First-principles data

monoclinic AgBO2 in #15 by AFQMC -> E_coh per atom 5.219 eV atom⁻¹
trigonal NaCaLaBr6 in #143, ε_biax = -2.25% in the (11-20) plane, all other strains zero by SCAN0 -> computed E_g (direct) 5.979 eV
tetragonal ZnMg4Se2Te3 in #119 by DFT-LDA (remark: doubtful: it includes the strain energy of another functional's geometry) -> heat of formation -0.9 eV atom⁻¹
2H-MoTe2 in #194 by r2SCAN0 -> computed band gap E_g 1.9 eV [observed: band gap 0.83 eV (2H hexagonal)]
orthorhombic Cs2KNaOI2 in #71 by GGA-PBEsol -> CBM effective mass 0.35 mₑ
orthorhombic K2PtS2 in #71 by HSE12s+SOC -> computed band gap E_g 2.5 eV
tetragonal Zn2SnSiP4 in #82 by DFT-LDA -> CBM effective mass 0.43 mₑ
tetragonal Ga2AsSb in #129, cell parameters taken from In2AsSb by r2SCAN meta-GGA -> mean density of states in a window of roughly ±0.2 eV centred on E_F 0.382 states/eV per atom
tetragonal La2AsS in #123 by DFT-LDA -> heat of formation -2.0 eV atom⁻¹
orthorhombic ScInZnSe3 in #63, biaxial ε_∥ = +1%, (010) plane by r2SCAN meta-GGA -> cell volume per atom 25 Å^3/atom
tetragonal Hf4PbGeAs6 in #121 by DFT-LDA -> cell volume per atom 19 Å^3/atom
trigonal Al3As2Bi in #156, cell parameters taken from Al3As2Sb by HSE06 hybrid DFT -> computed E_g (direct) 0.791 eV
cubic TaV3 in #225 by GGA-PBEsol -> heat of formation 0.0 eV atom⁻¹
hexagonal Hf3ZrMo2N6 in #187 by MS-PBEl -> cell volume per atom 11 Å^3/atom
shcherbinaite (V2O5), biaxial ε_∥ = +0.5%, (001) plane by r2SCAN meta-GGA -> lowest zone-center optical phonon frequency (negative if imaginary) 65.98 cm⁻¹, relative permittivity ε_r (electronic contribution, averaged over directions) 5.072, isotropically averaged refractive index n(λ → ∞) 2.252 [observed: unstrained V2O5 (Pmmn): electronic permittivity 4, refractive index 2.42]
cubic MgScPdIn in #216 by OFR2 -> cell volume per atom 19 Å^3/atom
TlLaSTe in R3m by r2SCAN meta-GGA -> lowest zone-center optical phonon frequency (negative if imaginary) 43.15 cm⁻¹, isotropic average of the lattice thermal conductivity tensor at 300 K 1.004 W/(m·K), phonon thermal conductivity κ_ph in the plane normal to c at 300 K 1.145 W/(m·K), lattice thermal conductivity κ_L along c at 300 K 0.722 W/(m·K), mean phonon thermal conductivity κ_ph at 300 K, excluding phonon-isotope scattering 1.008 W/(m·K)
rhombohedral CdHgSSe in #160 by DFT-LDA (remark: doubtful: it includes the strain energy of another functional's geometry) -> heat of formation -0.4 eV atom⁻¹
hexagonal Ga2S3 in #169 by HSEsol -> computed E_g (direct) 2.845 eV [observed: Ga2S3 (Cc): band gap 2.8 eV]
rhombohedral CdZn3Se2Te2 in #160, ε_[11-20] = +0.75%, uniaxial by Stillinger-Weber (force field) -> E(ε) − E(0) 0.340 meV atom⁻¹, uniaxial stress σ (positive in tension) 0.541 GPa
cubic CuBC4N4 in #215, ε_[001] = -4.5%, uniaxial by MACE-MPA-0 (machine-learned potential) (remark: without LO-TO splitting) -> ω_max(Γ) 2290 cm⁻¹
tetragonal In3AlP4 in #121 by r2SCAN+D4 -> static k value 12
rhombohedral Sc4Al3N7 in #166 by PET-OMat-S (machine-learned potential) -> cell volume per atom 10 Å^3/atom
Sc2InGaN4 in P3m1, +1.6% uniaxial strain along [0001] by HSE06 hybrid DFT -> computed E_g (direct) 2.418 eV